r2SCAN run on Sc2CH2 [P-3m1], (0001) plane strained biaxially by +1% finished: average volume per atom = 10.9 Å³ per atom
optPBE-vdW run on LaYPtCu [Amm2] finished: average volume per atom = 23.9 Å³ per atom
r2SCAN run on La7GaO12 [P1] finished: average volume per atom = 16.1 Å³ per atom
optB88-vdW run on Y3Sc2InN6 [P4/mmm] finished: average volume per atom = 13.4 Å³ per atom
rev-vdW-DF2 run on ZrZnCoAl [F-43m] finished: average volume per atom = 14.8 Å³ per atom
r2SCAN run on SrMn2Bi2 [I4/mmm], at 0.5 GPa finished: average volume per atom = 28.0 Å³ per atom
r²SCAN+SOC run on WMoRhAl9 [P312] finished: average volume per atom = 14.9 Å³ per atom
PET-OMAD-S (machine-learned potential) run on RuAl (ruthenium monoaluminide) [Cmme] finished: average volume per atom = 13.6 Å³ per atom [experiment: RuAl (Pm-3m): volume = 13.39 Å³/atom (diffraction)]
r²SCAN+SOC run on CrB-type YGe [Cmcm] finished: average volume per atom = 22.7 Å³ per atom
PET-OMat-S (machine-learned potential) run on La2NiZnC [P4/mmm] finished: average volume per atom = 21.2 Å³ per atom
LDA run on In5GaAsPSb4 [Cm], +0.5% uniaxial strain along [100] finished: average volume per atom = 30.1 Å³ per atom
HSE06 run on cristobalite-type AlPO4 [I-4], -1% biaxial strain in the (001) plane finished: average volume per atom = 15.7 Å³ per atom [experiment: unstrained AlPO4 (P3121): volume = 12.86 Å³/atom (diffraction)]
LDA run on Ag3ScCl6 [R-3] finished: average volume per atom = 21.6 Å³ per atom
PBEsol run on Hf2WN [Immm] finished: average volume per atom = 15.7 Å³ per atom
LDA run on β-plumbic oxide, +0.75% [100] uniaxial strain (remark: doubtful: the cells may differ in a second way, such as a distortion that only some of them made, so their differences needn't come from the stated change) finished: average volume per atom = 14.0 Å³ per atom [experiment: unstrained PbO2 (P42/mnm): volume = 13.88 Å³/atom (diffraction)]
AM05 run on RbK4AgO2Te [P4/mmm] finished: average volume per atom = 31.0 Å³ per atom
r2SCAN run on SrMg2NSb [P4/mmm] finished: average volume per atom = 20.6 Å³ per atom
r²SCAN-L run on Mg2Sb2O7 [C2/m] finished: average volume per atom = 13.6 Å³ per atom
PET-OMAD-S (machine-learned potential) run on Ca2SnSe2S [Imm2] finished: average volume per atom = 24.9 Å³ per atom
AM05 run on CsRbV2N4 [F-43m], +2% [110] uniaxial strain finished: average volume per atom = 17.9 Å³ per atom
r²SCAN+rVV10 run on Cs6H4IBr [C2/m] finished: average volume per atom = 37.5 Å³ per atom
vdW-DF-cx run on Li5PS [P4/mmm], +1.6% uniaxial strain along [001] finished: average volume per atom = 14.4 Å³ per atom
PET-OMat-S (machine-learned potential) run on NbTa7 [P4/mmm] finished: average volume per atom = 18.3 Å³ per atom
PBEsol run on HfNbV2C4 [Cmmm] finished: average volume per atom = 10.3 Å³ per atom